DFT results

compound & symmetry & case & experiment & functional & remark & volume [Å³/atom] \\
\hline
Bi2 Ge1 Sn1 Te5 & Cm & +1.2% uniaxial strain along [100] & - & PET-MAD-S 1.6 (machine-learned potential) & - & 34.5 \\
rock-salt indium(III) arsenide & Fm-3m & +1.6% uniaxial strain along [110] & unstrained InAs (F-43m): volume 27.79 Å³/atom (diffraction) & GGA-PBEsol & - & 22.7 \\
PdAuSn8 & C222 & -1% biaxial strain in the (001) plane & - & GGA-PBE & - & 26.0 \\
Mg2 S1 Se3 Zn2 & P3m1 & +0.5% biaxial strain in the (0001) plane & - & PET-MAD-S 1.6 (machine-learned potential) & - & 23.8 \\
lead(II) pyrophosphate (Pb2P2O7) & P21/c & +4.5% biaxial strain in the (001) plane & unstrained Pb2P2O7 (P-1): volume 13.86 Å³/atom (diffraction) & GGA-PBEsol & - & 16.9 \\
SC16 gallium(III) arsenide & - & - & GaAs (F-43m): volume 22.59 Å³/atom (diffraction) & DFT-LDA & - & 20.4 \\
MoTl6 & Fm-3m & - & - & MACE-MPA-0 (machine-learned potential) & - & 28.2 \\
Al2 As1 P1 & R3m & +1% uniaxial strain along [0001] & - & GGA-PBEsol & - & 21.7 \\
CoNiSe2 & P-3m1 & -1% biaxial strain in the (0001) plane & - & PET-OMat-S (machine-learned potential) & - & 14.9 \\
Mn2 O6 Sb1 Sc1 & Fm-3m & - & - & GGA-PBEsol & not the ground state & 12.2 \\
HfTi3Si2Ge2 & Pm & - & - & GGA-PBE & - & 16.3 \\
anti-CdCl2-type Cs2O & R-3m & +1.2% biaxial strain in the (0001) plane & unstrained Cs2O (R-3m): volume 33.10 Å³/atom (diffraction) & PBEsol+D3(BJ) & - & 30.3 \\
Ga2S3 & R-3c & - & Ga2S3 (Cc): volume 21.34 Å³/atom (294 K, diffraction) & PET-MAD-S 1.6 (machine-learned potential) & - & 18.1 \\
Mg5Zn2Se7 & Immm & - & - & vdW-DF-cx & - & 20.6 \\
Ge1 O4 Sn1 & Cmmm & - & - & DFT-LDA & - & 10.5 \\
Al1 Ga2 N2 P1 & P3m1 & - & - & r²SCAN & - & 13.7 \\